DFT results

Within r2SCAN+rVV10, Zr2(CN2)N2 (space group P-3m1) is found to have a volume of 12.5 Å³ per atom. Within r2SCANh, YAg16Ga7B8S32 (space group I-4) is found to have a formation energy of -0.55 eV per atom. Ca3V2O7 (space group Cmc21) was studied in r2SCAN+U, where its formation energy equals -2.99 eV per atom. Ba3Sc2O6 (space group I4/mmm) was studied in optB86b-vdW, where its volume equals 16.6 Å³ per atom. Mn2FeTaO6 (space group R3) was studied in r2SCAN+U, where its swelling on filling with Li equals 6.7 %, its mean voltage on filling with Li equals 1.71 V, its energy above rivals once filled with Li equals 62 meV per atom, its Li atoms taken up per formula unit equals 1 and its mean binding energy of Li in the voids equals 1.71 eV. a D022 Pd3In(112) slab was studied in r²SCAN, where its surface energy equals 1.30 J/m². Within HSE06, In4AsP3 (space group Amm2) is found to have a calculated band gap of 1.05 eV. C in an interstitial position in YMg4Pd (space group Pmma) was studied in r²SCAN, where its binding energy of one added C atom equals -0.59 eV, its volume that one added C atom takes up equals 5.3 Å³ and its change of the cell's net moment with one C atom added equals 0.00 μB. Within HSE06 with spin-orbit coupling where it matters, at 300 K, orthorhombic strontium stannate (space group Pnma) is found to have a density-of-states mass of the electrons in HSE06 of 0.34 mₑ. rock-salt YBi (space group Fm-3m) was studied in r²SCAN, where its calculated band gap equals 0.00 eV. In the lab, it shows a band gap of 0 eV (metallic, no gap). Within r2SCAN+rVV10, a neutral Se vacancy in Cu2CdSiSe4 (space group Pmn21) (Se-rich) is found to have a formation energy of 2.68 eV. BaNb7O9 (space group P4/mmm) was studied in GGA-PBEsol, where its bulk modulus equals 218 GPa. ordered ZnSnSb1.5As0.5 (space group C2) was studied in r2SCAN+rVV10, where its volume equals 29.5 Å³ per atom. Ti4CN2 (space group Cmcm) was studied in r²SCAN, where its elongation of the equilibrium shape equals 1.07, its flatness of the equilibrium shape equals 1.04, its share of the equilibrium shape on its main form of face equals 43 %, its mean surface energy of the equilibrium shape equals 2.13 J/m², its formation energy of a 5 nm particle equals -1.236 eV per atom and its sphericity of the equilibrium shape equals 0.90. Within r2SCAN+rVV10, La7In3 (space group Cmmm) is found to have a density of 6.87 g/cm³, an energy above competing phases of 40 meV/atom, a cohesive energy of 4.17 eV/atom and a states at Fermi level of 1.13 per eV per atom. Within r2SCAN+U, a (311)-oriented surface of Ni2TiO4 (nickel orthotitanate) (space group Fd-3m) (remark: may be polar) is found to have a surface energy of 1.93 J/m².